Simulation summary

compound & space group & case & theory & remark & result & observed \\
\hline
ZnHfO3 (zinc hafnium oxide) & R3c & - & PBE & - & electron effective mass 0.39 electron masses & - \\
ordered Si0.5Ge0.5 & P6_3/mmc & +2.4% uniaxial deformation along [11-20], cell otherwise fixed & PBEsol & without LO-TO splitting & highest zone-center phonon 464 cm⁻¹ & Si0.5Ge0.5 (diamond-type random alloy, Fd-3m): highest zone-centre phonon 490 cm⁻¹ (film, 300 K, Raman scattering) \\
Sn3Ge5 & Cm & - & PBE & - & density of states within about 0.2 eV of the Fermi level 0.176 states/eV per atom & - \\
ordered Sn0.5Ge0.5Bi2Te4 & - & atomically thin sheet, in-plane uniaxial ε = +2%, ⊥ shortest lattice translation & HSEsol & doubtful: the k-points may have missed a band edge, or a crossing of bands & ionization energy 5.50 eV & - \\
ordered Mg0.2Zn0.8Te & R3m & - & r²SCAN+D3(BJ) & doubtful: it includes the strain energy of another functional's geometry & formation energy -0.62 eV per atom & - \\
LaHfNO2 & Pmma & - & r²SCAN & doubtful: it includes the strain energy of another functional's geometry & formation energy -3.10 eV per atom & - \\
ordered As2Se0.5S0.5 & Pc & - & rev-vdW-DF2 & - & lattice constant a 6.373 Å; lattice constant b 10.72 Å; lattice constant c 3.921 Å; density 5.157 g/cm³; mean distance to the nearest neighbour 2.410 Å; β of the conventional cell 99.25 ° & - \\
nickelous bromide & R-3m & biaxially strained by +2.4% in the (0001) plane & PBE+D3(BJ) & - & volume 23.9 Å³ per atom & unstrained NiBr2 (R-3m): volume 24.21 Å³/atom (diffraction) \\